1. K4I2BrCl (space group I4/mmm): PET-OMat-S (machine-learned potential) cell volume per atom 36.3 Å3/atom
2. wurtzite CdTe (space group P63mc), (10-10) surface, 4.0 Å film: PBE0@PBE calculated E_g (direct) 3.155 eV [measured: CdTe (P63mc): band gap 1.47 eV (film, UV-Vis absorption)]
3. ordered Sb2Se1.5Te1.5 (space group P2/m), 2D sheet, 2-layer: HSE03 E_vac − E_VBM 5.08 eV
4. WMo2 (space group P-3m1), (11-20) surface, 9.0 Å film: PBE workfunction 4.68 eV
5. MgCd4S4Te (space group I-4m2), (1 0 0) slab, t_film = 4.3 Å: PBE specific surface energy 0.27 J/m²
6. TaSiAs (space group P4/nmm), neutral Si-on-Ta antisite, 24-atom cell: r2SCAN average outward movement of the atoms coordinating the defect site 0.007 Å, largest host-atom relaxation distance 0.098 Å
7. InS (space group C2/m), sheet, 3 layers: PBEsol+D3(BJ) calculated electronic band gap 1.79 eV [measured: bulk InS (orthorhombic, Pnnm): band gap 2.11 eV (single crystal, 10 K, optical absorption)]
8. Sc2O3 (space group P-3m1), (0001) surface, 5.5 Å film: PBE E_vac − E_VBM 7.15 eV
9. B1 barium sulphide: PBE longitudinal sound speed in the polycrystalline material 4.194 km/s, transverse sound velocity v_t of the polycrystalline aggregate 2.403 km/s, Debye temperature from elastic constants 247.3 K
10. 15R-zinc(II) sulfide, (11-20) slab, t_film = 3.8 Å: PBEsol CBM depth below vacuum 3.18 eV [measured: ZnS (phase not stated): electron affinity 3.9 eV (300 K)]
11. Ge2BiSbS5 (space group R3m), neutral interstitial Li atom, supercell size: 36 atoms, reference: pure elements: rev-vdW-DF2 ΔE_f -1.88 eV
12. Mg2ZnCd3SSe5 (space group P3m1): PBEsol (remark: doubtful: it includes the strain energy of another functional's geometry) enthalpy of mixing ΔH_mix from the P3m1 end members Mg2Zn4SSe5 and Mg2Cd4SSe5 19.39 meV per atom
13. bismuth telluride iodide (space group P3m1), 2D sheet, 3-layer: r2SCAN+D3(BJ) (remark: doubtful) CBM depth below vacuum 5.14 eV
14. ordered Sn0.6Si0.35Ge0.05 (space group Pm): r2SCAN cell volume per atom 28.8 Å3/atom
15. beta-antimony(III,V) oxide (space group C2/c): LDA cell volume per atom 12.5 Å3/atom [measured: volume 12.66 Å³/atom (diffraction)]
16. cubic niobium(IV) carbide, (1 1 0) slab, t_film = 14.3 Å: PBEsol (remark: doubtful: it includes the strain energy of another functional's geometry) specific surface energy 3.32 J/m² [measured: NbC (Fm-3m): mean surface energy 2.35 J/m²]
17. Pt2Al3 (space group P-3m1), (10-10) slab, t_film = 10.9 Å: MEAM (force field) specific surface energy 1.55 J/m²
18. Si2CGe (space group P3m1), N substituting for C (site 2 of 2), 1 in 8: GFN1-xTB (tight binding) N(E) within ~0.4 eV of E_F 0.124 states/eV per atom
19. ordered Si0.875Ge0.125 (space group Cm): HSE06@PBE calculated maximum gap around the Fermi energy 0.951 eV, calculated HOMO-LUMO energy gap ΔE_HL 0.951 eV
20. ordered Si0.5Sn0.25Ge0.25 (space group P31m): PET-MAD-S 1.6 (machine-learned potential) ΔH_f 0.09 eV atom⁻¹
21. ordered Sc0.6Ga0.4N (space group C2/m), (0 0 1) slab, t_film = 9.8 Å: PBEsol E_vac − E_VBM 5.23 eV
22. CrB-type calcium monosilicide, (0 0 1) slab, t_film = 3.9 Å: PW91 workfunction 2.88 eV
23. WFeCo2P2 (space group Pmn21): MACE-MPA-0 (machine-learned potential) Voigt–Reuss–Hill shear modulus 96.02 GPa, Young's modulus E in the Hill approximation 249.9 GPa
24. InGaAlP3 (space group Cm), (0 1 0) slab, t_film = 8.0 Å: revPBE (remark: doubtful: it includes the strain energy of another functional's geometry) specific surface energy 0.62 J/m²
25. Nb2MoReS8 (space group Pmm2): PBE (remark: doubtful) N(E) within ~0.4 eV of E_F 0.241 states/eV per atom
26. Cd3HgZn4Se8 (space group R3m): HSE06 (remark: doubtful: it includes the strain energy of another functional's geometry) enthalpy of mixing ΔH_mix from the R3m end members CdZnSe2 and HgZnSe2 0.033 meV per atom
27. Mo2SSe2Te (space group P3m1), Br substituting for S, 1 in 4: HSE06 (remark: doubtful) net μ_spin per cell 1 μ_B
28. VWN2 (space group P-6m2): PBE unit cell dimension a 2.833 Å, cell length c 5.508 Å
29. hafnium monocarbide (space group I4/mmm), neutral Hf vacancy, 32-atom supercell at +0.5% equibiaxial strain parallel to (001), Hf-rich growth conditions: vdW-DF-cx (remark: doubtful: it includes the strain energy of another functional's geometry) ΔE_f 9.47 eV
30. ordered Zr0.5Hf0.5O2 (space group P-4m2), neutral Zr vacancy, calculated in a cell of 24 atoms: PBEsol average outward movement of the atoms coordinating the defect site 0.060 Å, largest host-atom relaxation distance 0.305 Å
31. MnFe (space group P4/mmm), (1 1 0) slab, t_film = 5.1 Å: MEAM (force field) specific surface energy 1.97 J/m²
32. SnPbSi4Ge6 (space group Cm): PET-OMat-S (machine-learned potential) ΔH_f 0.10 eV atom⁻¹